Simulation summary

* LaCu$_{2}$BiO$_{2}$Se$_{2}$ (space group P4mm, no. 99): DFT-PBEsol cell volume per atom 17.1 Å³/atom
* Ta$_{4}$ReTe$_{10}$ (space group Cm, no. 8), (001) biaxial strain, ε = +1%: r2SCAN+rVV10 cell volume per atom 27.2 Å³/atom
* PbMg$_{2}$Cl$_{6}$ (space group P$\bar{3}$1m, no. 162): DFT-PBEsol cell volume per atom 24.6 Å³/atom
* TaNb2MoS8 (space group Pmm2), at 0.5 GPa: rev-vdW-DF2 cell volume per atom 18.8 Å³/atom
* beta-acetonitrile (C$_{2}$H$_{3}$N): HSE06+D3 cell volume per atom 10.1 Å³/atom; vs experiment: volume 10.74 Å³/atom (206 K, diffraction)
* InTe-II, P = 1.5 GPa: DFT-r2SCAN cell volume per atom 29.3 Å³/atom; vs experiment: InTe (Fm-3m) at ambient pressure: volume 29.22 Å³/atom (diffraction)
* Au$_{6}$CdAs (space group Pmm2, no. 25): DFT-PBEsol cell volume per atom 17.4 Å³/atom
* MgS (space group P6$_{3}$mc, no. 186), relaxed from P63mc: DFT-PBEsol cell volume per atom 22.5 Å³/atom; vs experiment: MgS (Fm-3m): volume 17.61 Å³/atom (diffraction)
* Na2CoSe2 (space group Ibam), spins parallel: DFT (LDA) (remark: doubtful) cell volume per atom 20.1 Å³/atom
* 1T-VS$_{2}$ (space group P$\bar{3}$m1, no. 164), P = 6 GPa: DFT (LDA) cell volume per atom 14.4 Å³/atom
* TaV2C2 (space group R-3m), +0.8% biaxial strain in the (11-20) plane: DFT-r2SCAN cell volume per atom 11.2 Å³/atom
* Zr$_{4}$NO (space group I4$_{1}$md, no. 109), ε_[001] = -2%, uniaxial: MACE-MPA-0 (machine-learned potential) cell volume per atom 16.2 Å³/atom
* CoPtNi$_{3}$Al$_{3}$ (space group P4mm, no. 99): DFT-HSE06 cell volume per atom 11.8 Å³/atom
* RuPtAl$_{2}$ (space group P4/mmm, no. 123), P4/mmm ordering, 67% unlike pairs: PET-MAD-S 1.6 (machine-learned potential) cell volume per atom 13.7 Å³/atom
* Y$_{2}$Se$_{3}$ (space group P$\bar{3}$m1, no. 164): LDA+SOC cell volume per atom 25.0 Å³/atom
* Cs$_{2}$Sc$_{2}$As$_{2}$O (space group I4/mmm, no. 139): r2SCAN+rVV10 cell volume per atom 26.2 Å³/atom
* Rb$_{2}$AgAuCl$_{5}$F (space group Fmm2, no. 42): DFT-HSE06 cell volume per atom 28.6 Å³/atom
* C4Cl3CoO4Si (space group R3): PET-OMAD-S+D3(BJ) (machine-learned potential) cell volume per atom 18.5 Å³/atom
* ZnP$_{2}$ (space group R3m, no. 160), (11$\bar{2}$0) biaxial strain, ε = -1%: BEEF-vdW cell volume per atom 16.4 Å³/atom; vs experiment: unstrained ZnP2 (P41212): volume 19.99 Å³/atom (diffraction)
* Cd$_{3}$S$_{2}$Te (space group Cm, no. 8), (001) biaxial strain, ε = +4.5%: DFT-HSE06 cell volume per atom 30.1 Å³/atom
* MgSc$_{2}$Fe (space group P4/mmm, no. 123): DFT-HSE06 cell volume per atom 19.2 Å³/atom
* Ni$_{3}$B (space group I$\bar{4}$2m, no. 121): MACE-MPA-0 (machine-learned potential) cell volume per atom 9.3 Å³/atom; vs experiment: Ni3B (Pnma): volume 9.48 Å³/atom (293 K, diffraction)
* CaBi$_{2}$ZrO$_{6}$ (space group P$\bar{6}$m2, no. 187): DFT-HSE06 cell volume per atom 15.7 Å³/atom
* Al$_{3}$B$_{3}$N$_{4}$P$_{2}$ (space group P3m1, no. 156): rev-vdW-DF2 cell volume per atom 10.6 Å³/atom
* Cu6GaSb (space group Pmm2), at 15 GPa: SevenNet-0 (machine-learned potential) cell volume per atom 12.4 Å³/atom
* NaSrSb (space group P63/mmc), +0.5% uniaxial strain along [1-100]: DFT-r2SCAN cell volume per atom 32.0 Å³/atom
* Si$_{2}$CGe (space group Cm, no. 8), (001) biaxial strain, ε = -1.5%: DFT-PBEsol cell volume per atom 14.7 Å³/atom
* MnFe$_{3}$PtNi$_{3}$ (space group Imm2, no. 44), (001) biaxial strain, ε = +0.5%: PET-OMat-S (machine-learned potential) cell volume per atom 12.1 Å³/atom
* Ba$_{2}$Fe$_{2}$OSe$_{2}$Br$_{2}$ (space group I4/mmm, no. 139): DFT-r2SCAN cell volume per atom 23.5 Å³/atom
* Na$_{4}$NpO$_{5}$ (space group I4/m, no. 87): DFT-PBEsol cell volume per atom 13.0 Å³/atom; vs experiment: volume 13.10 Å³/atom (298 K, diffraction)
* CoPdAu$_{2}$In (space group P3m1, no. 156), ε_[0001] = +2%, uniaxial: DFT-PBEsol cell volume per atom 17.7 Å³/atom
* VPd$_{3}$ (space group Fmmm, no. 69), (001) biaxial strain, ε = -1%: PET-OMat-S (machine-learned potential) cell volume per atom 14.5 Å³/atom; vs experiment: unstrained VPd3 (I4/mmm): volume 14.34 Å³/atom (diffraction)